First-principles data

We ran PET-OMAD-S (machine-learned potential) on In$_{3}$Ga$_{2}$AlN$_{6}$ (Cm) and found that its volume is 13.2 Å³ per atom.
When BaCaFeNbO$_{6}$ (F-43m) is calculated with CHGNet 0.3.0 (machine-learned potential) (remark: not the ground state), the volume is 13.2 Å³ per atom.
When B2NP (P-4m2) is calculated with WC, the volume is 8.6 Å³ per atom.
When HfTiO4 (Pc) (-0.75% uniaxial strain along [001]) is calculated with DFT-PBEsol, the volume is 10.5 Å³ per atom.
We ran PET-OMat-S (machine-learned potential) on NbRu (P4/mmm) (-2.4% uniaxial strain along [110]) and found that its volume is 16.0 Å³ per atom. Measurements on unstrained NbRu (P4/mmm) find a volume of 15.88 Å³/atom (diffraction).
We ran DFT-r2SCAN on eta2-AlCu (C2/m) and found that its volume is 13.7 Å³ per atom. Experiment gives it a volume of 14.03 Å³/atom (diffraction).
When Pd3Cu (I4/mmm) is calculated with DFT-PBE, the volume is 14.8 Å³ per atom.
When Pt$_{2}$LiZn (P4/mmm) is calculated with DFT-PBE, the volume is 13.7 Å³ per atom.
We ran DFT-PBEsol on C15 CaAl$_{2}$ (Fd-3m) (at 2 GPa) and found that its volume is 20.2 Å³ per atom. In the lab, CaAl2 (Fd-3m) at ambient pressure shows a volume of 21.49 Å³/atom (diffraction).
When SrBeTiPb2 (P4/nmm) (+1.5% biaxial strain in the (001) plane) is calculated with PET-OMat-S (machine-learned potential), the volume is 25.3 Å³ per atom.
When CaV$_{2}$O$_{6}$ (Fm-3m) is calculated with PET-MAD-S 1.6+D3(BJ) (machine-learned potential), the volume is 11.2 Å³ per atom.
When TiMoN$_{2}$ (Pmm2) is calculated with DFT-PBE, the volume is 9.9 Å³ per atom.